Calculated properties

Compound	Symmetry	Case	Functional	Average volume per atom [A^3/atom]	expt.
Cd3 Hg5 S6 Se2	P3m1	-	HISS	26	-
Au1 Br3 Fr4	Cmmm	-	optB88-vdW	50	-
Pb2 S2 Se1 Sn1	P3m1	-	DFT-HSE06	27	-
Mg2 S1 Se4 Te1 Zn4	P1	-	DFT-PBEsol	24	-
Ga2AlAs3	I-4m2	+2% biaxial strain in the (001) plane	DFT-PBEsol	23	-
H1 Na1 S1	P2_1/m	-	HSE12	17	-
Al1 Ga1 S5	I-4	-	DFT-PBEsol	20	-
Ag1 Ba2 Cd2 Cu1 S5	Cm	+1.5% biaxial strain in the (001) plane	r2SCANh+SOC	24	-
Co1 Si6 Sr1	P4/mmm	-	DFT (LDA)	16	-
S5 Se3 W4	Pm	-	r2SCAN+rVV10	20	-
Cs1 H2 I4 K1	I422	at 0.5 GPa	DFT-r2SCAN	38	-
Au1 Ca1 Sb1	F-43m	-	WC	25	Au1 Ca1 Sb1 (P63/mmc): volume 23.85 Å³/atom (diffraction)
As4 Cd2 Si1 Sn1	I-42m	+3.6% uniaxial strain along [100]	BEEF-vdW	28	-
Hf1 In1 Zn1 Zr1	I4/mmm	at 10 GPa	DFT-r2SCAN	18	-
Ga2 Zn1	Fm-3m	-	PET-OMat-S (machine-learned potential)	19	-
Br2 Cd1 F1 Tl1	P2_1/m	-	vdW-DF3-opt1	26	-
Ga2 P1 Sb1	Cm	-	DFT-r2SCAN	24	-
Zr2N2Te	P63/mmc	-	DFT-HSE06	16	-
Cu1 Lu1 Se2	P3m1	-	r2SCAN+SOC	27	-
La1 O4 Ta1	I4_1/a	+3.6% biaxial strain in the (001) plane	SCAN+rVV10	15	unstrained La1 O4 Ta1 (Cmc21): volume 13.70 Å³/atom (diffraction)
Al2NP	Cm	-2% uniaxial strain along [100]	PET-OMAD-S (machine-learned potential)	15	-
Nb5 Pd1	Cmmm	-	MACE-MPA-0 (machine-learned potential)	18	-
CaO	P63mc	-	rVV10	17	CaO (Fm-3m): volume 13.92 Å³/atom (300 K, diffraction)
ScPtP	F-43m	-	sX-LDA	18	-